According to r2SCAN, Pb incorporated on the W sublattice in D019 WIr$_3$ (1 in 6) has a D(E) averaged from about 0.4 eV below to about 0.4 eV above E$_F$ of 0.472 states/eV per atom.
Experimentally, LaScO3 (Pnma) has a volume of 13.31 Å³/atom (diffraction). At the MN15 level, LaScO$_3$ (R3c, #161) shows an average volume per atom of 13.2 Å³ per atom.